Computed values

Crystal  Symmetry  System  experimental value  Functional  Remark  Result
LiSr2O2Br  R-3m  -  -  SevenNet-l3i5 (machine-learned potential)  -  elastic constant C44 13.34 GPa; Poisson's ratio (Hill) 0.323; speed of sound (longitudinal, polycrystalline) 4.497 km s⁻¹; transverse acoustic velocity vT in polycrystalline form 2.300 km s⁻¹; elastic Debye temperature θD 270.8 K
Al2PtNb  P4/mmm  +1.5% uniaxial strain along [001]  -  SevenNet-l3i5 (machine-learned potential)  -  frequency of the lowest Γ-point optical mode (negative values denote imaginary frequencies) 96.33 1/cm
Ag2Pd6B  Fm-3m  -  -  optB86b-vdW  doubtful  density of states within about 0.2 eV of the Fermi energy 0.418 states/eV per atom
KO2Cl  Cmcm  -  -  DFT-r2SCAN  -  static dielectric constant 6.5
PbCdLi2Br6  R3  -  -  r2SCAN+D3(BJ)  doubtful: it includes the strain energy of another functional's geometry  E_f -1.48 eV per atom
LaOBr  P4/nmm  -  LaOBr (tetragonal, P4/nmm): refractive index 2 (Tb- or Tm-doped phosphor)  G0W0+BSE  -  n_BSE(589 nm) 2.050
Sc5C3N  P63mc  +4.5% shear strain between [0001] and [1-100]  -  DFT-PBEsol  -  calculated band gap 0.00 eV
ordered ZnS0.25Se0.75  P-4m2  -  -  r2SCAN+D3(BJ)  -  calculated band gap 2.08 eV
OsMn2Si  Pmmm  -1.2% biaxial strain in the (100) plane  -  DFT-PBEsol  doubtful  a-axis length 2.926 angstrom; unit cell dimension b 3.974 angstrom; c 4.057 angstrom; ρ 11.55 g/cc; average distance from each atom to its closest neighbor 2.468 angstrom; minimum distance from Os to its nearest neighbors 2.468 angstrom
Cd3MgS3Se  Cm  -  -  vdW-DF-C09  -  reciprocal of the direction-averaged inverse hole effective mass 0.350 m0
ZnBeCd2S2Se2  Pm  -  -  DFT-r2SCAN  -  electron effective mass m* 0.18 m0
Cu2BaS2  I4_1/amd  -1% biaxial strain in the (001) plane  -  DFT-r2SCAN  -  out-of-plane strain normal to (001) 0.641 %
Mo2Hf2CN3  P4/mmm  -  -  DFT-PBEsol  -  bulk modulus 312 GPa
NiCu2In  P4/mmm  -  -  DFT-r2SCAN  -  E_f -0.02 eV per atom
PtPdSi  F-43m  -  -  BLYP  without LO-TO splitting  highest phonon wavenumber at q = 0 (without LO–TO splitting) 274 1/cm
Y2RbCsO4  P-6m2  -  -  MACE-MPA-0 (machine-learned potential)  -  average volume per atom 18.3 Å^3/atom
Al3CuNiCo  Amm2  -  -  DFT-r2SCAN  -  ρ 5.896 g/cc; average distance from each atom to its closest neighbor 2.399 angstrom; a-axis length 3.882 angstrom; unit cell dimension b 3.961 angstrom; c 9.602 angstrom; Co-site bond length averaged over the 13 nearest neighbours 2.618 angstrom
ZnCuCd2O4  P-42m  -  -  DFT-PBEsol  -  bulk modulus 73 GPa
BaSi2  P4_332  -2% biaxial strain in the (111) plane  BaSi2 (orthorhombic, Pnma): highest zone-centre phonon 486 cm⁻¹ (film, Raman microscopy)  MACE-MPA-0 (machine-learned potential)  without LO-TO splitting  highest phonon wavenumber at q = 0 (without LO–TO splitting) 339 1/cm
ZnRuTi2  P4/mmm  -  -  DFT-PBEsol  -  average volume per atom 14.5 Å^3/atom
Cd3Zn2SeS4  Cm  -  -  PET-MAD-S 1.6 (machine-learned potential)  -  modulus of rigidity (Hill average) 21.24 GPa; E_Hill 57.23 GPa; Poisson's ratio (Hill) 0.347; speed of sound (longitudinal, polycrystalline) 4.364 km s⁻¹; transverse acoustic velocity vT in polycrystalline form 2.110 km s⁻¹; elastic Debye temperature θD 246.5 K
Ti4Ru3Ag  Pmmm  on the lattice of Ti4Ru3Cu  -  WC  -  density of states within about 0.2 eV of the Fermi energy 0.677 states/eV per atom
WTiGeSi3  P4mm  -  -  DFT-r2SCAN  -  average volume per atom 14.1 Å^3/atom
AgNa3O2  Ibam  -  -  MS0  -  E_f -1.15 eV per atom
HfSrN2  P4/nmm  -  -  evGW0@r2SCAN  -  calculated lowest direct band-gap energy E_dir 2.753 eV
InRbSbH  P3m1  -  -  SevenNet-0+D3(BJ) (machine-learned potential)  -  E_f -0.29 eV per atom
BiTl2OF5  I4mm  -  -  TASK  doubtful  reciprocal of the direction-averaged inverse hole effective mass 2.349 m0
Al2Cu2Pd2ZrHf  P-4m2  -  -  HSE12s  -  density of states within about 0.2 eV of the Fermi energy 0.283 states/eV per atom
MgZn5S5Se  P3m1  -  -  DFT-PBEsol  -  electron effective mass m* 0.16 m0
1T-NbSe2  -  +0.75% uniaxial strain along [1-100]  unstrained NbSe2 (P-6m2): volume 22.24 Å³/atom (diffraction)  HSE06+D3(BJ)  -  average volume per atom 20.0 Å^3/atom
CoGa5Ta2  C222  -  -  DFT-PBEsol  doubtful: it relaxed to a cell whose proportions differ from the given one's by over 8%  bulk modulus 155 GPa
CaSiF6  Fm-3m  -  -  DFT-PBEsol  -  calculated lowest direct band-gap energy E_dir 7.494 eV